Simulation summary

KRbI2O6 (space group Pm), neutral point defect V_O (3-fold site), 30-atom supercell, elemental reference states | AM05 (remark: doubtful: it includes the strain energy of another functional's geometry) | defect formation enthalpy ΔH_f 0.78 eV
Sn4Pd7NiHf4 (space group P-43m) | DFT-HSE06 | ΔE_f -0.84 eV atom⁻¹
TiZnGa, (11-20) film, about 8 Å thick | DFT-PBEsol | unit-cell parameter a 2.935 Å | cell length b 7.240 Å | mean nearest-neighbour distance 2.557 Å | vertical height h between the lowest and highest atoms 6.720 Å
Cd2SnBr6 (space group C2/m), neutral Sn-on-Cd antisite, 36-atom cell, from the pure elements | DFT-r2SCAN (remark: doubtful: it includes the strain energy of another functional's geometry) | defect formation enthalpy ΔH_f 0.89 eV
BiMgS2Br (space group C2/m) | DFT-PBEsol (remark: without LO-TO splitting) | ω_max(Γ) 342 cm^-1
Al2Mo2Ti (space group P4/mbm), neutral point defect B_i, 30-atom supercell, elemental reference states | DFT-HSE06 (remark: doubtful: it includes the strain energy of another functional's geometry) | defect formation enthalpy ΔH_f 0.35 eV
Y3CBi (space group P4/mbm), (100) surface plane, film thickness 6.9 Å | DFT (LDA) | work function Φ 3.02 eV
In2La6O (space group Fm-3m), neutral point defect La_In, 36-site supercell | DFT-r2SCAN | density of states within about 0.4 eV of the Fermi energy 1.101 states/eV per atom
Mg5Pt3 (space group I4/mcm) | DFT-r2SCAN | ΔE_f -0.74 eV atom⁻¹
Ag4SrGe2 (space group P2/m), neutral point defect O_i, 28-atom supercell, elemental reference states | OFR2 (remark: doubtful: it includes the strain energy of another functional's geometry) | defect formation enthalpy ΔH_f -1.75 eV
LuRa2SbO6 (space group Fm-3m), point defect Ba_Ra, 12.5% Ba substitution | DFT-HSE06 | unit-cell parameter a 8.433 Å | mean distance between the dopant and its 12 nearest neighbours 2.967 Å | ΔV_atom/V_atom -0.375 %
ZnHgCdTe3 (space group P3m1), point defect Ga_Cd (site 2 of 2), 1-in-8 replacement | r²SCAN+D3(BJ) (remark: doubtful: the moment doesn't fit the electron count, so bands are partly filled on this k-mesh) | total spin magnetic moment of the cell 0.556 μB | highest spin moment of any atom 0.120 μB
Sn2Ge5 (space group Cm), point defect B_Ge (site 3 of 10), 1-in-30 replacement | DFT-r2SCAN | unit-cell parameter a 7.219 Å | cell length b 4.166 Å | c lattice constant 24.02 Å | mean distance between the dopant and its 4 nearest neighbours 2.247 Å | ΔV_atom/V_atom -2.419 %
zinc cyanamide (space group I-42d) | DFT-HSE06 | unit-cell parameter a 8.957 Å | c lattice constant 5.378 Å | mass per unit volume 3.245 g/cm^3 | mean nearest-neighbour distance 1.416 Å | average N nearest-neighbor distance 1.222 Å [experiment: a = 8.805, c = 5.433 Å (293 K, diffraction)]
Al2C (space group P63/mmc), point defect Pb_Al, 1-in-36 replacement | DFT-HSE06 | substitution energy E_sub 3.29 eV
CsHgTlCl6 (space group P312), (11-20) surface, 13.7 Å film | rev-vdW-DF2 | ionisation energy 7.48 eV